MACE-MPA-0 (machine-learned potential) predicts that Sn4GeS3Te2 in R3m has a volume of 28 Å³ per atom. LAK predicts that zinc-blende HgTe has a volume of 38 Å³ per atom. Measurements on it find a volume of 33.50 Å³/atom (diffraction). r²SCAN+D3(BJ) predicts that rock-salt SrSe in Fm-3m has a volume of 30 Å³ per atom. In experiments on SrSe (Fm-3m), the volume is 30.23 Å³/atom (diffraction). SevenNet-l3i5+D3(BJ) (machine-learned potential) gives Ga3AlN4 in Cm a volume of 11 Å³ per atom. optB88-vdW predicts that TiWSi4 in F222 has a volume of 14 Å³ per atom. WC predicts that antiperovskite Ca3PbO has a volume of 22 Å³ per atom. In the lab, Ca3PbO (Pm-3m) shows a volume of 22.77 Å³/atom (diffraction). MACE-MPA-0 (machine-learned potential) gives ilmenite-type ZnTiO3 a volume of 11 Å³ per atom. DFT (r2SCAN) gives InScGa2O6 in R3 a volume of 11 Å³ per atom. MACE-MPA-0 (machine-learned potential) predicts that HfZrC2 in P-6m2 has a volume of 13 Å³ per atom. PET-OMat-S (machine-learned potential) gives Mg2MnB6 in C2/m a volume of 9 Å³ per atom. MACE-MPA-0 (machine-learned potential) predicts that AuBi2 in Fm-3m has a volume of 29 Å³ per atom. PET-OMat-S (machine-learned potential) predicts that Na2TaNbS6 in R3 has a volume of 23 Å³ per atom. DFT-LDA gives SnCuO2 in P4mm (remark: doubtful: it relaxed to a cell whose proportions differ from the given one's by over 8%) a volume of 14 Å³ per atom. SevenNet-0 (machine-learned potential) predicts that Cd3ZnTe3Se in R3m has a volume of 33 Å³ per atom. DFT (PBE) predicts that MgCdZn2O4 in P3m1 has a volume of 13 Å³ per atom. PET-MAD-S 1.6 (machine-learned potential) gives BiSbSeTe2 in Cm a volume of 33 Å³ per atom.